Computed values

MS1 predicts that a (110)-oriented AuRhMg₂ surface (Fm-3m, no. 225) (8.9 Å thick) has an electron work function of 4.25 eV.
PBEsol gives a (11-20)-oriented Mo₃TaTi₂ surface (P3m1, no. 156) (9.1 Å thick) an electron work function of 4.64 eV.
vdW-DF-cx predicts that a (100)-oriented AlZn₃La surface (I4mm, no. 107) (6.5 Å thick) has an electron work function of 3.08 eV.
r²SCAN predicts that the (100) surface of TiTa2NbC4 (I-4m2) (8.8 Å film) has an electron work function of 3.51 eV.
GAM predicts that a (11-20)-oriented CrLaAs₂ surface (R-3m, no. 166) (4.0 Å thick) has an electron work function of 3.50 eV.
r²SCAN predicts that the (100) surface of SrMnRhGe2 (I-4m2) (6.2 Å film) has an electron work function of 3.68 eV.
In experiments on VSe2 (P-3m1), the work function is 5 eV (film, 1 layer, 300 K, synchrotron photoemission). LDA gives a 2D slab of 2H-vanadium(IV) selenide (2 ML) an electron work function of 5.82 eV.
GAM predicts that a (100)-oriented film of AlZn₂Cu₅ (~7 Å slab cut parallel to the {110} planes of the tetragonal parent structure) has an electron work function of 4.18 eV.
PBEsol gives a (110)-oriented CoMnTiGe surface (F-43m, no. 216) (6.1 Å thick) an electron work function of 4.49 eV.
HISS gives a 2D slab of ZrTeHI (R3m, no. 160) (4 ML) (remark: doubtful) an electron work function of 2.50 eV.
In experiments on Mo2C (phase not stated), the work function is 4.74 eV. r²SCAN predicts that the (110) surface of Mo2C (Pbcn) (7.4 Å film) has an electron work function of 3.76 eV.
r2SCAN+D3(BJ)-ATM predicts that a (010)-oriented Sn₂ZnSr surface (P2₁/m, no. 11) (13.5 Å thick) has an electron work function of 3.78 eV.
HISS predicts that a (010)-oriented Ba₃Ge₄ surface (Immm, no. 71) (5.0 Å thick) has an electron work function of 2.45 eV.
r²SCAN gives a (110)-oriented CuCo₃ surface (P4/mmm, no. 123) (8.7 Å thick) an electron work function of 4.45 eV.
SOGGA predicts that a (100)-oriented zircon-type CrEuO₄ surface (7.3 Å thick) has an electron work function of 4.58 eV.
PBEsol gives a (110)-oriented Cd₂Sr surface (Imma, no. 74) (4.3 Å thick) an electron work function of 2.95 eV.
PBEsol predicts that a (11-20)-oriented CrCsSe₂ surface (R-3m, no. 166) (3.9 Å thick) has an electron work function of 3.19 eV.
PBEsol predicts that a (0001)-oriented NiFe₃ surface (R-3m, no. 166) (5.7 Å thick) has an electron work function of 4.15 eV.
r2SCAN+rVV10 predicts that the (11-20) surface of BaNiCu2 (R-3m) (8.3 Å film) has an electron work function of 2.96 eV.
PBEsol gives a (001)-oriented InCu₄Pd₇ surface (P-1, no. 2) (6.6 Å thick) an electron work function of 5.16 eV.
r2SCAN+SOC gives the (100) surface of Zr2Pt2Ga (C2/c) (8.8 Å film) an electron work function of 3.93 eV.
HLE17 predicts that the (11-20) surface of PtAuBi2 (R-3m) (8.0 Å film) has an electron work function of 4.96 eV.
HSEsol+SOC predicts that a (11-20)-oriented Nb₂TaC₂ surface (R-3m, no. 166) (4.7 Å thick) has an electron work function of 3.55 eV.
PBEsol gives a (001)-oriented NiPd₂RuGe₂ surface (P4₂/nmc, no. 137) (19.1 Å thick) an electron work function of 4.79 eV.
r²SCAN predicts that the (110) surface of Ta2Ru3IrAl2 (P4mm) (6.5 Å film) has an electron work function of 4.74 eV.
HSE06 predicts that a (110)-oriented AlAuTa₂ surface (P4/mmm, no. 123) (6.0 Å thick) has an electron work function of 3.97 eV.
PBEsol predicts that a (110)-oriented Hf₃Si surface (I-4, no. 82) (7.6 Å thick) has an electron work function of 3.55 eV.
r²SCAN gives a (100)-oriented film of Co₅Cr (slab thickness ca. 7 Å, Miller indices {110} in the underlying cubic lattice, Fe substitution at the outermost Co positions) (remark: doubtful) an electron work function of 3.96 eV.
r²SCAN predicts that a (010)-oriented Mo₄WNb surface (Cmm2, no. 35) (4.5 Å thick) has an electron work function of 4.51 eV.
r²SCAN gives a (001)-oriented Ir₆Hf₅Mg surface (Immm, no. 71) (6.5 Å thick) an electron work function of 4.48 eV.
vdW-DF2 predicts that a (010)-oriented Ga₂Zn₂Ag₇ surface (Imm2, no. 44) (11.7 Å thick) has an electron work function of 4.56 eV.
r²SCAN gives a (10-10)-oriented Zn₂Rh₃Zr surface (P-3m1, no. 164) (3.8 Å thick) an electron work function of 4.07 eV.